DFT results

rubidium iron titanium oxide Rb₃FeTi₇O₁₇ (Cm, #8) | PBE+U | formation enthalpy: -3.14 eV/atom
HfTi3O8 (Cmmm), -1.5% uniaxial strain along [010] | HSEsol | calculated smallest valence-to-conduction band gap at the same k-point: 3.586 eV
zirconium tin sulfide ZrSnS₄, 2D slab | revPBE | calculated band gap: 0.27 eV
NaOH (R3m), +1.5% shear strain between [0001] and [11-20] | DFT (PBEsol) | effective mass of electrons: 0.43 m_e
zinc lead sulfide ZnPbS₂ (P4mm, #99) | rev-vdW-DF2 (remark: doubtful) | electronic density of states near the Fermi level (within about 0.2 eV): 0.153 states/eV per atom
lithium lanthanum vanadium oxide LiLaV₂O₇ (I-4m2, #119), uniaxial strain ∥ [110]: +3%, transverse dimensions constant | DFT (r2SCAN) | effective mass of electrons: 0.50 m_e
indium gallium phosphide InGa₂P₃ (Cm, #8), uniaxially strained by +2.25% along [100] | PET-MAD-S 1.6 (machine-learned potential) | E_strained − E_unstrained: 3.732 meV per atom | applied uniaxial stress (σ > 0 for tension): 2.467 GPa
TaNbN2 (C2), +0.5% biaxial strain in the (010) plane | PET-MAD-S 1.6 (machine-learned potential) | E_strained − E_unstrained: 0.909 meV per atom | avg. in-plane stress (+ = tension): 2.590 GPa
Br2 Cl2 Na1 Sb1 (Pm, #6), biaxial ε_∥ = +3%, (100) plane | PBE+D3(BJ) | longest Cl bond length in the first coordination shell: 2.975 angstrom | ε_zz (z normal to the (100) plane): -2.973 %
Al4 As1 P3 (Amm2, #38) | GFN1-xTB (tight binding) (remark: without LO-TO splitting) | ω_max(Γ): 385 cm^-1
tin germanide SnGe₇ (P3m1, #156) | vdW-DF2 | formation enthalpy: 0.04 eV/atom
potassium lithium bismuth oxide KLi₆BiO₆ (R-3m, #166), uniaxially strained by +1% along [1-100] | DFT (PBE) | length of lattice vector a: 8.573 angstrom | unit-cell edge length c: 7.368 angstrom | density: 4.127 g cm⁻³ | ⟨d_NN⟩: 2.060 angstrom | shortest O–neighbor distance in the first coordination shell: 1.965 angstrom | longest O bond length in the first coordination shell: 2.168 angstrom [expt.: unstrained KLi6BiO6 (R-3m): a = 8.416, c = 7.294 Å (experiment)]